DFT results

formula & space group & system & method & result & experimental value \\
\hline
Zr3Si3N8 & #146 & constrained to the Ge3Si3N8 lattice & revPBE & electron effective mass 0.48 m_e & - \\
Y2TaNbO8 & P2 & at 4 GPa & DFT (PBE) & longest distance from O to its first shell of neighbours 1.979 Å; change in volume -2.657 % & - \\
Pd4GeSi & Pmc21 & - & DFT (PBEsol) & density 10.10 g/cm³; mean distance to the nearest neighbour 2.415 Å; lattice constant a 3.699 Å; lattice constant b 7.396 Å; lattice constant c 6.324 Å; mean distance from the Pd site to its 13 nearest neighbours 2.835 Å & - \\
altaite (PbTe) & - & - & GFN1-xTB (tight binding) & volume 30.1 Å³/atom & volume 33.36 Å³/atom (120 K, diffraction) \\